First-principles data

When Si3Ge [P-4m2] is calculated with DFT (PBEsol), the calculated energy band gap is 0.24 eV.

We ran PBE+D3(BJ) on a sheet of Sn3Se5S [R3] (1 layer) and found that its calculated energy band gap is 0.88 eV. Measurements on bulk Sn3Se5S (alloy, P-3m1) find an optical gap of 1.41 eV (300 K, piezoreflectance).

We ran DFT-LDA on ordered SnS$_{1.5}$Se$_{0.5}$ [Pmc2$_{1}$] and found that its calculated energy band gap is 0.19 eV.

When the (001) surface of rutile (TiO$_{2}$) (7.4 Å film) is calculated with DFT (PBE), the calculated energy band gap is 1.56 eV. In the lab, bulk TiO2 (rutile, P42/mnm) shows a band gap of 3.0 eV.

We ran DFT (PBE) on the (11-20) surface of Al5P3As2 [R3m] (5.9 Å film) and found that its calculated energy band gap is 0.27 eV.

When the (010) surface of Cd$_{3}$SSe$_{2}$ [Imm2] (6.4 Å film) is calculated with DFT (PBE), the calculated energy band gap is 1.64 eV.

When the (010) surface of Mo3Al [Immm] (6.6 Å film) is calculated with DFT (PBE), the calculated energy band gap is 0.00 eV. In experiments on bulk Mo3Al (A15, Pm-3n), the band gap is 0 eV (a metal, no gap).

When a sheet of InGaSe2 [P63mc] (2 layers) is calculated with HSE06@PBE, the calculated energy band gap is 1.68 eV.

When the (0001) surface of trigonal YOF (12.5 Å film) is calculated with HSE06@PBE, the calculated energy band gap is 6.35 eV. Experiment gives bulk YOF (R-3m) a band gap of 7.2 eV (powder).

When InGaNAs [P3m1] is calculated with revPBE+D3(BJ), the calculated energy band gap is 0.00 eV.

When the (100) surface of iridium cobalt silicide IrCoSi$_{2}$ [P2$_{1}$] (9.1 Å film) is calculated with DFT (PBEsol), the calculated energy band gap is 0.00 eV.

When the Al-Fe-Co-Ni compound AlFeCoNi [I4/mmm] is calculated with revPBE, the calculated energy band gap is 0.00 eV.